Hf3Si (space group I-4), (100)-oriented surface, film thickness 10.8 Å; r²SCAN; density of states N(E) averaged over approximately E_F ± 0.2 eV: 0.796 states/eV per atom
NbRh (space group P4/mmm), Ta substituting for Rh, 1 in 16; MACE-MPA-0 (machine-learned potential); substitution energy: 1.50 eV
Ti2TaIr (space group P4/mmm), (110) surface, 6.5 Å film; PBEsol; surface energy: 2.49 J/m2
Ca2ZrSnS6 (space group P21/c); PET-OMAD-S (machine-learned potential); bulk elastic modulus: 66 GPa
Zr3Co3Zn2Hg (space group Amm2); r²SCAN; magnetization M: 0.14 μB per atom
Ti3Ta2Ge3 (space group P63/mcm), neutral Ta vacancy defect, 32-atom host supercell; r²SCAN; density of states N(E) averaged over approximately E_F ± 0.4 eV: 0.661 states/eV per atom
MnNi4Ge (space group C2/m); r2SCAN+rVV10 (remark: doubtful: it includes the strain energy of another functional's geometry); formation energy per atom: -0.21 eV per atom
WPt2Ni, (100) thin film, ~10 Å thick ({110} of the parent tetragonal lattice), outermost Ni replaced by Mn; PBEsol; density of states N(E) averaged over approximately E_F ± 0.2 eV: 0.849 states/eV per atom; spin polarization near the Fermi level: -17.94 %; largest single-site spin moment (m_max): 3.889 μB
Na3LiNpO5 (space group Cm); HISS; magnetization M: 0.10 μB per atom
Pb3CdSnS5 (space group R3m); r²SCAN (remark: doubtful); electron effective mass: 0.19 mₑ
PtPbAsO6 (space group P312), neutral H at an interstitial site, 27-atom host supercell; mTASK; density of states N(E) averaged over approximately E_F ± 0.4 eV: 0.243 states/eV per atom
LaIrSn (space group P-62m), (10-10)-oriented surface, film thickness 12.9 Å; PBEsol; calculated band gap: 0.00 eV
Mg4TiPt5 (space group P4/mmm), (110) surface, 8.3 Å film; PET-OMAD-S (machine-learned potential); surface energy: 1.54 J/m2
ordered Mg0.4Zn0.6S0.8Te0.2 (space group R3m), (11-20)-oriented surface, film thickness 5.9 Å; HSE06; calculated band gap: 3.21 eV
MgLa2P2, (100) film, about 12 Å thick (on the ordered crystal's own axes), with Sc for the outermost La; r²SCAN; vacuum work function: 3.35 eV
ordered In0.25Ga0.75Se (space group Cm), atomically thin sheet, number of layers: 1; r2SCAN+D4 (remark: doubtful: it includes the strain energy of another functional's geometry); formation energy per atom: -0.61 eV per atom
Fe2P (diiron phosphide) (space group Pnma), (100)-oriented surface, film thickness 11.0 Å; PBEsol+DMFT; calculated band gap: 0.00 eV [expt.: bulk Fe2P (P-62m): band gap = 0 eV (metallic, no gap)]
Ti2TaSi6 (space group C222), (001)-oriented surface, film thickness 6.5 Å; r2SCAN+SOC; vacuum work function: 3.92 eV
Cu2SnP2 (space group P-3m1); r²SCAN; density of states N(E) averaged over approximately E_F ± 0.2 eV: 0.412 states/eV per atom
Ti2V2C3N (space group R-3m); r²SCAN; average volume per atom: 9.3 Å^3/atom
GeSiS3 (space group P21/c); r2SCAN+rVV10; average interlayer spacing: 6.733 Å
TiNbWAl (space group P4mm); PBEsol; average volume per atom: 16.1 Å^3/atom
CsGeBiBr6 (space group P312), (11-20)-oriented surface, film thickness 7.3 Å; HSE06 (remark: doubtful: it includes the strain energy of another functional's geometry); surface energy: 0.06 J/m2
Tl2TcF6 (space group P-3m1), Pb at the Tl position, substituted fraction x = 1/6; r²SCAN (remark: doubtful: two programs disagree under PBEsol); atomic volume change ΔΩ/Ω_0: -2.019 %